Computed values

AuFr₄Br₃ (Cmmm, no. 65) by r2SCANh => calculated band gap 3.9 eV
Sn₃TiSe₈ (P2/m, no. 10), +3.6% strain along the [100] axis, no transverse cell relaxation by TASK => density of states N(E) averaged over approximately EF ± 0.4 eV 0.178 states/eV per atom
Sn₃Zr₂S₁₀ (P3̄m1, no. 164) by r2SCAN+D3(BJ) => theoretical density 4.160 g cm⁻³, average nearest-neighbor distance ⟨dNN⟩ 2.567 angstrom, a 3.665 angstrom, cell length c 29.49 angstrom, mean distance d_avg of the 6 nearest atoms from the Zr site 2.562 angstrom
Ti4AlSn (C2/m) by GGA-PBEsol => electron-phonon resistivity at 300 K 34 μΩ·cm
vacancy-ordered double perovskite HfRb₂Cl₆ (Fm3̄m, no. 225) by mBEEF => E_f -2.3 eV per atom
Rh₂RuCuSc₈ (I4/mmm, no. 139) by GGA-PBEsol => mean atomic volume 19 Å3/atom
ZrYPSe (R3m, no. 160) by HSE => calculated band gap 0.0 eV
AlB2-type HfB₂ (P6/mmm, no. 191) by LAK => mean atomic volume 10 Å3/atom; vs experiment: volume 9.90 Å³/atom (diffraction)
Cd₂ZnO₃ (Cc, no. 9) by DFT-LDA => mean atomic volume 14 Å3/atom
Sn4TiS4Se6 (P3m1), +1.5% biaxial strain in the (0001) plane by r2SCAN+D3(BJ) => (0001) out-of-plane strain -1.151 %
FeCuSb (P4/nmm, no. 129) by r2SCAN-L => net magnetization 0.8 μB per atom; vs experiment: saturation moment per atom 0.5667 μB (polycrystal, 2 K, SQUID magnetometry)
MoW₂ (Cmcm, no. 63) by TASK => density of states N(E) averaged over approximately EF ± 0.2 eV 0.423 states/eV per atom
AlS (R3̄m, no. 166) by r2SCAN+rVV10 => theoretical density 2.246 g cm⁻³, average nearest-neighbor distance ⟨dNN⟩ 2.310 angstrom, a 3.570 angstrom, cell length c 23.73 angstrom, mean distance d_avg of the 4 nearest atoms from the Al site 2.378 angstrom
CdTlFI₂ (P2₁/m, no. 11), in the TlCdFBr₂ lattice by rVV10 => average nearest-neighbor distance ⟨dNN⟩ 2.566 angstrom, mean distance between the I site and its first-shell neighbors 3.005 angstrom
Mg3ZnO4 (P-6m2) by GGA-PBEsol => lowest optical phonon frequency at Γ (imaginary shown as negative) 149.6 1/cm, average κL at 300 K 29.58 W m⁻¹ K⁻¹, in-plane (⊥ c) lattice thermal conductivity at 300 K 25.91 W m⁻¹ K⁻¹, c-axis lattice thermal conductivity at 300 K 36.92 W m⁻¹ K⁻¹, orientation-averaged phonon thermal conductivity at 300 K for isotopically pure material 30.75 W m⁻¹ K⁻¹
GaCuTiSc (P4mm, no. 99) by r²SCAN => mean atomic volume 16 Å3/atom
α-TeO2 (P41212), -3% biaxial strain in the (110) plane by SevenNet-l3i5 (machine-learned potential) => total energy per atom referenced to zero strain 10.30 meV atom⁻¹, average of the two in-plane principal stresses (tension taken as positive) -3.906 GPa
ZnCdMg₄O₆ (P3̄m1, no. 164), -1.6% axial strain in the [0001] direction by GGA-PBEsol => lowest optical phonon frequency at Γ (imaginary shown as negative) 76.34 1/cm, average κL at 300 K 9.283 W m⁻¹ K⁻¹, in-plane (⊥ c) lattice thermal conductivity at 300 K 10.70 W m⁻¹ K⁻¹, orientation-averaged phonon thermal conductivity at 300 K for isotopically pure material 9.553 W m⁻¹ K⁻¹
Na4Br2IClF4 (Amm2) by HSE => calculated minimum direct band gap 3.119 eV, hole effective mass (harmonic mean over directions) 2.227 m0
SrSbO₃ (R3̄, no. 148) by r²SCAN => maximum phonon frequency at Γ (simulation cell) 625.4 1/cm
ZnCd₂HgTe₄ (I4̄, no. 82) by r²SCAN => lowest optical phonon frequency at Γ (imaginary shown as negative) 30.70 1/cm, average κL at 300 K 1.748 W m⁻¹ K⁻¹, in-plane (⊥ c) lattice thermal conductivity at 300 K 1.863 W m⁻¹ K⁻¹, c-axis lattice thermal conductivity at 300 K 1.518 W m⁻¹ K⁻¹, orientation-averaged phonon thermal conductivity at 300 K for isotopically pure material 1.756 W m⁻¹ K⁻¹
Li2PdH6 (Fm-3m) by r²SCAN => hole effective mass (harmonic mean over directions) 0.623 m0
GaIn₄As₃Sb₂ (R3m, no. 160), 1.5 GPa by r²SCAN (remark: without LO-TO splitting) => top zone-centre optical mode 228 1/cm
BeZn3TeS3 (R3m) by GGA-PBEsol (remark: without LO-TO splitting) => top zone-centre optical mode 506 1/cm
Ag₃Pd₅ (Cmmm, no. 65), +0.8% axial strain in the [010] direction by AM05 => mean atomic volume 15 Å3/atom
Sn₂ZnHgAs₄ (I4̄, no. 82) by r²SCAN => theoretical density 6.209 g cm⁻³, average nearest-neighbor distance ⟨dNN⟩ 2.537 angstrom, a 5.996 angstrom, cell length c 11.95 angstrom, mean distance d_avg of the 4 nearest atoms from the As site 2.595 angstrom
L12 PtCo₃ by HSE => E_f -0.3 eV per atom
SnCoO₃ (R3̄, no. 148) by r2SCAN+rVV10 => net magnetization 0.6 μB per atom
Fe₃Mn (Pm3̄m, no. 221) by HSE => lowest optical phonon frequency at Γ (imaginary shown as negative) 192.7 1/cm
K₂RbTeH (P4/mmm, no. 123) by HSE => E_f -0.8 eV per atom
Ga₂In₅AsSb₆ (R3m, no. 160) by GGA-PBEsol (remark: without LO-TO splitting) => top zone-centre optical mode 234 1/cm
Ir₇Ti (Fm3̄m, no. 225) by PET-OMat-S (machine-learned potential) => lowest optical phonon frequency at Γ (imaginary shown as negative) 96.44 1/cm